Computed values

HSE predicts that Al5Ir (Pmmm) has an average DOS within approximately ±0.2 eV of the Fermi level of 0.314 states/eV per atom.
r2SCAN+D4 predicts that cadmium gallate (P-42m) (biaxial ε∥ = +2.4%, (001) plane) has a calculated lowest direct bandgap of 1.981 eV. In experiments on unstrained CdGa2O4 (Fd-3m), the band gap is 3.5 eV (powder, diffuse reflectance).
r²SCAN predicts that Ni2MoP2 (P-3m1) has a volume of 13.0 Å³ per atom.
GGA-PBEsol predicts that Ti3Nb3C4N2 (P4mm) has an average DOS within approximately ±0.4 eV of the Fermi level of 0.369 states/eV per atom, a G_Hill of 202.8 GPa, a polycrystalline Young's modulus (Hill) of 497.1 GPa, a C11 of 563.6 GPa, a C12 of 226.0 GPa and a C13 of 116.4 GPa.
HSE predicts that Au2NbCd (P4/mmm) has a K0 of 135 GPa.
r²SCAN gives GaPtYCa (Amm2) an average DOS within approximately ±0.2 eV of the Fermi level of 0.684 states/eV per atom, a ⟨vF⟩ of 3.525 10⁵ m/s, a ħω_p (directional average) of 3.329 eV and a mean ρ0 × λ over crystal directions of 19.52 10⁻¹⁶ Ω m².
MACE-MPA-0 (machine-learned potential) predicts that ZrHfCGe (P-6m2) has a K0 of 163 GPa.
r²SCAN gives Nb3B2 (P4/mbm) a density of 7.858 g/cm3, a mean nearest-neighbour (NN) spacing of 2.229 Å, a cell parameter a of 6.207 Å, a c of 3.295 Å and an average first-shell bond length around the Nb site of 2.598 Å. Experimentally, it has a density of 8 g/cm³ (X-ray) and a = 6.185, c = 3.281 Å (U3Si2 type).
r²SCAN gives AlZn2NaO4 (I-42m) a ΔHf of -2.23 eV per atom.
Stillinger-Weber (force field) gives Zn3CdS4 (P3m1) a volume of 21.0 Å³ per atom.
GGA-PBEsol gives GaRhIrTi (I-4m2) a ΔHf of -0.85 eV per atom.
HSE12 gives AgCuSb (P4/nmm) an average DOS within approximately ±0.4 eV of the Fermi level of 0.239 states/eV per atom.
PET-OMat-S (machine-learned potential) gives Sc4Sb2AsTe (Cmmm) (on the lattice of Sc4Bi2AsTe) a lowest q = 0 optical phonon frequency ν_opt (minus sign if imaginary) of 70.46 1/cm.
HSE gives Sn2GeSi5 (Pmm2) a ΔHf of 0.10 eV per atom.
HISS gives AlAg8 (I4/mmm) (under biaxial strain of +3% in the (110) plane, other dimensions fixed) a calculated band gap of 0.00 eV.
DFT-LDA predicts that hexagonal close-packed lead (C2/m before relaxation) has an average DOS within approximately ±0.2 eV of the Fermi level of 0.517 states/eV per atom, a ⟨vF⟩ of 12.35 10⁵ m/s, a G_Hill of 13.97 GPa, a polycrystalline Young's modulus (Hill) of 38.55 GPa, a Poisson's ratio (Voigt–Reuss–Hill average) of 0.380 and a longitudinal sound velocity vl (polycrystalline) of 2.465 km s⁻¹. When Pb (Fm-3m) is measured, the shear modulus is 5.59 GPa (cast), the Young's modulus is 16 GPa (thin rod), the Poisson's ratio is 0.44 (cast) and the longitudinal speed of sound is 1960 m/s (bulk material).
DFT-LDA predicts that FeC2N2S2 (C2/m) (remark: not the ground state; doubtful: it includes the strain energy of another functional's geometry) has a ΔHf of 0.19 eV per atom.
DFT-LDA predicts that magnesium selenate (I-4) (remark: doubtful: it includes the strain energy of another functional's geometry) has a ΔHf of -1.64 eV per atom. Measurements on MgSeO4 (phase not stated) find a formation enthalpy of -968.51 kJ/mol, or -1.673 eV/atom (298 K).
r²SCAN gives SnMgP2O8 (C2/m) (biaxial ε∥ = -0.5%, (100) plane) a longest Mg–neighbour distance in the first coordination sphere of 2.194 Å and an out-of-plane strain normal to (100) of 0.316 %.
MVS predicts that VCoO3 (Cmcm) has a maximum spin magnetic moment on a single atom of 2.698 Bohr magnetons.
MACE-MPA-0 (machine-learned potential) gives Zn4HgSeTe4 (I-4) a lowest q = 0 optical phonon frequency ν_opt (minus sign if imaginary) of 41.82 1/cm.
SevenNet-0+D3(BJ) (machine-learned potential) predicts that LiSr2AsO (P4/mmm) has a G_Hill of 31.87 GPa, a polycrystalline Young's modulus (Hill) of 80.60 GPa, a C11 of 119.8 GPa, a C12 of 35.96 GPa, a C13 of 32.55 GPa and a C33 of 81.43 GPa.
optB88-vdW predicts that W2Se3Te (P3m1) (remark: without LO-TO splitting) has a highest optical phonon frequency at Γ of 288 1/cm.
HSE gives Ba2AgP (R-3m) a calculated band gap of 1.28 eV.
rSCAN predicts that InGa2Al3As4Sb2 (Cm) (remark: doubtful: it includes the strain energy of another functional's geometry) has a ΔHf of -0.40 eV per atom.
GGA-PBEsol predicts that Ca2In4SO7 (R3m) has a lowest q = 0 optical phonon frequency ν_opt (minus sign if imaginary) of 79.53 1/cm, a mean high-frequency relative permittivity of 4.570 and a direction-averaged n(0) of 2.138.
WC gives RbLi2P (R-3m) a ΔHf of -0.58 eV per atom.
GW (G0W0 from PBEsol) gives copper thiophosphate (I-42m) a calculated lowest direct bandgap of 1.723 eV.
PET-MAD-S 1.6 (machine-learned potential) gives Ga2Al2N3P (Cm) a volume of 12.9 Å³ per atom.
DFT-LDA gives ZrAu2In (Pmmm) a volume of 18.8 Å³ per atom. Experimentally, ZrAu2In (Fm-3m) has a volume of 19.05 Å³/atom (diffraction).
r²SCAN gives CuIr2Ti (I4/mmm) an average DOS within approximately ±0.2 eV of the Fermi level of 0.795 states/eV per atom, a ⟨vF⟩ of 3.907 10⁵ m/s, a ħω_p (directional average) of 5.591 eV, a ħω_p,ab of 5.659 eV, a Drude ħω_p (c-axis component) of 5.454 eV and a mean ρ0 × λ over crystal directions of 8.133 10⁻¹⁶ Ω m².
HSE predicts that LuH2O2Cl (P21/m) has a calculated lowest direct bandgap of 6.405 eV.